With CAM-B3LYP, we obtain for RuO4 (C2/c) a calculated smallest valence-to-conduction band gap at the same k-point of 6.944 eV.
Calculations on AgCu2AsSe3S (Cm, no. 8) with MACE-MPA-0 (machine-learned potential) yield a Voigt–Reuss–Hill shear modulus of 15.03 GPa, an E_Hill of 41.11 GPa, a VRH Poisson's ratio of 0.368, a polycrystalline longitudinal sound velocity of 3.679 km s⁻¹, a speed of sound (shear waves, polycrystal) of 1.681 km s⁻¹ and a Debye temperature from elastic constants of 199.5 K.
Calculations on Mo6W5Ru (Immm) with MGGAC yield an average DOS within approximately ±0.4 eV of the Fermi level of 0.730 states/eV per atom.
With rVV10, we obtain for C7H7BrN2S (P-1, no. 2) a calculated VBM–CBM gap of 3.0 eV.
Calculations on Ta4Fe5Ge (P4/mmm) (on the lattice of V4Fe5Ge) with TPSS yield an average DOS within approximately ±0.2 eV of the Fermi level of 0.651 states/eV per atom, a near-EF spin polarization of 65.54 % and a highest spin moment of any atom of 1.061 μB.
With SevenNet-0 (machine-learned potential), we obtain for K2CaH4 (I4/mmm, no. 139) an elastic constant C44 of 10.90 GPa, a VRH Poisson's ratio of 0.228, a polycrystalline longitudinal sound velocity of 5.103 km s⁻¹, a speed of sound (shear waves, polycrystal) of 3.028 km s⁻¹ and a Debye temperature from elastic constants of 369.2 K.
Calculations on Rb4PtAs2 (R-3m, no. 166) (at 1.5 GPa) with DFT-r2SCAN yield a calculated VBM–CBM gap of 0.0 eV.
With HSE06+D3, we obtain for C34H44 (P-1, no. 2) (at 3 GPa) a V/N of 7 Å³/atom. Measurements on C34H44 (P-1) at ambient pressure find a volume of 8.63 Å³/atom (223 K, diffraction).
Calculations on Sc4Ag2MgAl (R-3m, no. 166) with DFT-PBEsol yield a V/N of 20 Å³/atom.
With HSEsol, we obtain for Mn6Fe3Co2Ni (Cm) (+0.5% biaxial strain in the (001) plane) a calculated VBM–CBM gap of 0.0 eV.
Calculations on Au2Cu3NiSn2 (Amm2, no. 38) with DFT-r2SCAN yield a V/N of 16 Å³/atom.
With MACE-MPA-0 (machine-learned potential), we obtain for TiMnCo2 (P4/mmm, no. 123) a wavenumber of the lowest-lying optical phonon at the Brillouin zone centre (negative if imaginary) of 159.5 1/cm.
Calculations on C9H8BrNO2 (P-1, no. 2) (at 2 GPa) with r²SCAN+D4 (remark: doubtful) yield an electron effective mass of 5.52 m0.
Calculations on FeBi2 (I4/mcm, no. 140) (parallel (FM) spin order) with DFT-PBEsol yield a V/N of 22 Å³/atom.
With SG4, we obtain for Y3RuSn3Ge2 (P-62m, no. 189) (uniaxial strain ε = -0.75% along [1-100]) a calculated VBM–CBM gap of 0.0 eV.
With DFT-r2SCAN, we obtain for Y3Li4Ge4 (Immm) an average DOS within approximately ±0.4 eV of the Fermi level of 0.225 states/eV per atom, a Voigt–Reuss–Hill shear modulus of 52.21 GPa, an E_Hill of 123.6 GPa, a VRH Poisson's ratio of 0.183, a polycrystalline longitudinal sound velocity of 5.347 km s⁻¹ and a speed of sound (shear waves, polycrystal) of 3.329 km s⁻¹.
With PET-MAD-S 1.6 (machine-learned potential), we obtain for In5N2As2Sb (R3m) a K0 of 67 GPa.
With DFT-HSE06, we obtain for MgBeZn4S6 (Cm) (+1% uniaxial strain along [100]) an electron effective mass of 0.24 m0.
With DFT-PBEsol, we obtain for Zr6GeSb (Pm-3, no. 200) a K0 of 115 GPa.
Calculations on BaSc2FeO6 (R-3, no. 148) with DFT-r2SCAN yield a V/N of 13 Å³/atom.
With DFT-r2SCAN, we obtain for HfTi4N5 (Immm, no. 71) (under uniaxial strain of +1% in the [010] direction, other dimensions fixed) a mean nearest-neighbour (NN) spacing of 2.132 angstrom, a shortest Ti–neighbor distance in the first coordination shell of 2.111 angstrom and a longest Ti–neighbour distance in the first coordination sphere of 2.202 angstrom.
Calculations on Hg3Zn3Se4Te2 (P3m1, no. 156) with PET-OMAD-S (machine-learned potential) yield a wavenumber of the lowest-lying optical phonon at the Brillouin zone centre (negative if imaginary) of 17.27 1/cm.
With MACE-MPA-0 (machine-learned potential), we obtain for Ti3Co13 (P-6m2) an enthalpy of formation of -0.2 eV per atom.
With DFT-HSE06, we obtain for Au7Li (I4/mmm, no. 139) (remark: without LO-TO splitting) a maximum zone-center phonon frequency (no LO-TO splitting) of 294 1/cm.